Computed values

inverse trirutile WV2O6 | HSE06 | D(E) averaged from about 0.4 eV below to about 0.4 eV above E_F 0.000 states/eV per atom | highest spin moment of any atom 1.650 Bohr magnetons; vs measured: ordered moment 0.9 μB (for V, neutron powder diffraction)
IrBi3O7 in Cmcm, sulfur atom occupying an oxygen lattice site (S_O) (site 2 of 4), 1 in 28 | HSE06 | D(E) averaged from about 0.4 eV below to about 0.4 eV above E_F 0.177 states/eV per atom
ZrAuInSn in Pmmm, neutral gold vacancy (V_Au), 32-atom cell | r2SCAN+SOC | D(E) averaged from about 0.4 eV below to about 0.4 eV above E_F 0.396 states/eV per atom
G-phase MnAl12, iron atom occupying a manganese lattice site (Fe_Mn), 1 in 4 | vdW-DF2 | D(E) averaged from about 0.4 eV below to about 0.4 eV above E_F 0.337 states/eV per atom